DFT results

* Al2GaInN4 (space group P-42m), +1% (001) biaxial strain: PBEsol average volume per atom 12 A^3/atom
* TiSiO4 (space group Cmmm): LDA calculated energy gap 1.0 eV
* hexagonal LaCl3, at p = 4 GPa: PBE0@PBE calculated energy gap 7.6 eV [measured: LaCl3 (P63/m) at ambient pressure: band gap = 7.0 eV]
* GeIn3SbS7 (space group P3m1): LDA formation enthalpy -0.6 eV/atom
* K2AuF5 (space group Cmcm): PBE+D3(BJ) formation enthalpy -1.9 eV/atom
* ZnGeO3 (space group C2/c): HSE06@PBE calculated direct gap E_g,dir 4.175 eV
* Ir3PdGeSi (space group Pmma): MACE-MPA-0 (machine-learned potential) formation enthalpy -0.2 eV/atom
* WN2 (space group P6_3/mmc): PBEsol average volume per atom 9 A^3/atom [measured: WN2 (R-3m): volume = 13.18 Å³/atom (diffraction)]
* CuLaRbO3 (space group Imm2): PBEsol average volume per atom 15 A^3/atom
* BiPbZn2 (space group Pm): revPBE density of electronic states g(E) within roughly 0.2 eV on either side of the Fermi level 0.409 states/eV per atom, mean Fermi speed 9.377 10⁵ m/s
* Al2SeTe2 (space group R-3m): r2SCAN+rVV10 density of electronic states g(E) within roughly 0.2 eV on either side of the Fermi level 0.221 states/eV per atom
* CuNiCo2 (space group Cm): PET-OMat-S (machine-learned potential) G_VRH 75.15 GPa, aggregate Young's modulus Y (VRH) 198.6 GPa, Hill-averaged Poisson ratio 0.321, polycrystalline longitudinal elastic wave velocity v_l 5.630 km s⁻¹, v_t (polycrystal) 2.889 km s⁻¹, Debye characteristic temperature from elastic data 432.2 K